First-principles data

## Ge (P63/mmc)
SCAN results
volume: 18.4 Å³ per atom
measured: Ge (Fd-3m): volume 22.63 Å³/atom (298 K, diffraction)

## beta-IrTi (Pm-3m), at 12 GPa
SevenNet-0 (machine-learned potential) results
volume: 14.5 Å³ per atom
measured: IrTi (P4/mmm) at ambient pressure: volume 14.74 Å³/atom (diffraction)

## CGe4Sn (Cm), -1.5% uniaxial strain parallel to [001]
PET-OMAD-S (machine-learned potential) results
volume: 20.0 Å³ per atom

## CCdMo2 (R3m)
r2SCAN meta-GGA results
volume: 14.5 Å³ per atom

## AgCdInMgS4 (Cm)
PET-MAD-S 1.6 (machine-learned potential) results
volume: 24.3 Å³ per atom

## Br2Cl4KSbZn (C2)
PET-OMat-S (machine-learned potential) results
volume: 32.2 Å³ per atom

## C13H17I2N5O2Pt (P-1)
HSE06+D3(BJ) results
volume: 12.1 Å³ per atom

## C4NbZr4 (I4/m)
HSE06 hybrid DFT results
volume: 13.9 Å³ per atom

## As2Ga5P3 (C2), biaxially strained by -3% in the (010) plane
r2SCAN meta-GGA results
volume: 20.4 Å³ per atom

## MoCo2Ni (P4/mmm)
DFT-LDA results
volume: 10.9 Å³ per atom

## AuS3SrY (C2/m)
r2SCAN meta-GGA results
volume: 23.2 Å³ per atom

## carbon diselenide (Cmce)
rVV10 results
volume: 27.9 Å³ per atom

## Ni2Ag6In (Immm)
r2SCAN meta-GGA results
volume: 16.1 Å³ per atom

## Ba2Cu2AsSbF2 (P4mm), -1.2% biaxial strain in the (001) plane
PET-MAD-S 1.6 (machine-learned potential) results
volume: 21.6 Å³ per atom

## Al5Sr4Zn (Amm2)
r2SCAN meta-GGA results
volume: 29.5 Å³ per atom

## Br6KTc (R-3)
PET-OMat-S (machine-learned potential) results
volume: 35.2 Å³ per atom

## molybdenum hexafluoride (P-31m), at 0.5 GPa
vdW-DF2 results
volume: 14.1 Å³ per atom
measured: MoF6 (Pnma) at ambient pressure: volume 14.21 Å³/atom (diffraction)

## SnPb9Si2 (P-4m2)
r2SCAN meta-GGA results
volume: 37.3 Å³ per atom

## SSe2TeZn4 (Cm), +2.4% uniaxial strain parallel to [010]
Stillinger-Weber (force field) results
volume: 23.8 Å³ per atom

## Al5Co4Ta (P4/mmm), biaxially strained by +0.5% in the (001) plane
HSE06 hybrid DFT results
volume: 12.2 Å³ per atom

## PdSn (P6/mmm)
DFT (PBEsol) results
volume: 20.1 Å³ per atom
measured: PdSn (Pnma): volume 18.74 Å³/atom (diffraction)

## Rh3Te2 (R32)
DFT-LDA results
volume: 19.5 Å³ per atom
measured: Rh3Te2 (Cmcm): volume 17.70 Å³/atom (diffraction)

## GaMgPd2 (Fm-3m)
DFT-LDA results
volume: 14.3 Å³ per atom

## B2Ba2CoO6 (R-3m), biaxially strained by +1.2% in the (0001) plane
SevenNet-0 (machine-learned potential) results
volume: 13.2 Å³ per atom